DFT results

monoclinic Hg4Zn4SeSTe6 (Cm) | GGA-PBEsol | volume 29.4 Å³ per atom
Ti4Ni7AgAl4 (P-43m) | GGA-PBEsol | volume 12.8 Å³ per atom
Cd5STe4 (Cm) | PET-OMat-S+D3(BJ) (machine-learned potential) | volume 32.5 Å³ per atom
cubic BiAlPb2O6 (Fm-3m) | BLYP+D3(BJ) | volume 13.5 Å³ per atom
orthorhombic SnGa2AuSr (Imm2) | GGA-PBEsol | volume 22.7 Å³ per atom
γ''-iron mononitride | PET-OMat-S (machine-learned potential) | volume 9.4 Å³ per atom [observed: volume = 9.99 Å³/atom (diffraction)]
orthorhombic In2RuMg (Cmcm) | GGA-PBEsol | volume 19.3 Å³ per atom
rhombohedral NiMgO3 (R-3) | MACE-MPA-0 (machine-learned potential) | volume 9.6 Å³ per atom
monoclinic Cd2MgS2Se (Cm) | PBE0-1/3 | volume 25.4 Å³ per atom
trigonal Cu5NiRu2 (P3m1) | GGA-PBEsol | volume 11.9 Å³ per atom
tetragonal La4PSe2S (I4/mmm) | HSE12s | volume 27.3 Å³ per atom
Mg3La3PdIn2 (P-62m) | r²SCAN | volume 27.3 Å³ per atom
monoclinic Pb5SnS3Te3 (Cm) | PET-OMat-S (machine-learned potential) | volume 31.5 Å³ per atom
monoclinic Cu4Sb4SeS3Te4 (Pm) | rev-vdW-DF2 | volume 24.9 Å³ per atom
Na4AgI5 (R-3m) | r²SCAN | volume 32.6 Å³ per atom
cubic TaHf7 (Im-3m) | r²SCAN | volume 21.5 Å³ per atom
TiV3 (Cmcm) | PET-OMAD-S (machine-learned potential) | volume 13.8 Å³ per atom
tetragonal ZnPd3Mg2 (P4/mmm) | PET-OMat-S (machine-learned potential) | volume 15.6 Å³ per atom
BaAgSi (P63/mmc) | GGA-PBEsol | volume 26.9 Å³ per atom
orthorhombic InTl4I5 (Immm) | PET-OMAD-S (machine-learned potential) | volume 40.3 Å³ per atom
monoclinic SnAgYTe3 (P21/m) | PET-OMAD-S (machine-learned potential) | volume 29.2 Å³ per atom
monoclinic Mo2As2P (Cm) | HISS | volume 16.3 Å³ per atom
monoclinic ScSbS2 (C2/c) | vdW-DF-C09 | volume 23.4 Å³ per atom
tetragonal Au6Mg4CaBa (I4/mmm) | r²SCAN | volume 20.7 Å³ per atom
tetragonal Cs4Cl3Br (I4/mmm) | HSE | volume 45.2 Å³ per atom
SnSi4C (Imm2) | r²SCAN | volume 18.5 Å³ per atom
monoclinic Sn5MgTe6 (C2/m) | r²SCAN | volume 31.5 Å³ per atom
tetragonal Zr8La (I4/mmm) | PET-OMAD-S (machine-learned potential) | volume 23.3 Å³ per atom
tetragonal Mo3VTa8 (I4mm) | HISS | volume 16.9 Å³ per atom
orthorhombic Ga2Pd3Mg3 (Cmcm) | GGA-PBEsol | volume 16.8 Å³ per atom
tetragonal Bi4CdSr3K4 (I-42m) | PET-OMAD-S (machine-learned potential) | volume 41.7 Å³ per atom
hexagonal PdTi2N (P63/mmc) | r²SCAN | volume 12.7 Å³ per atom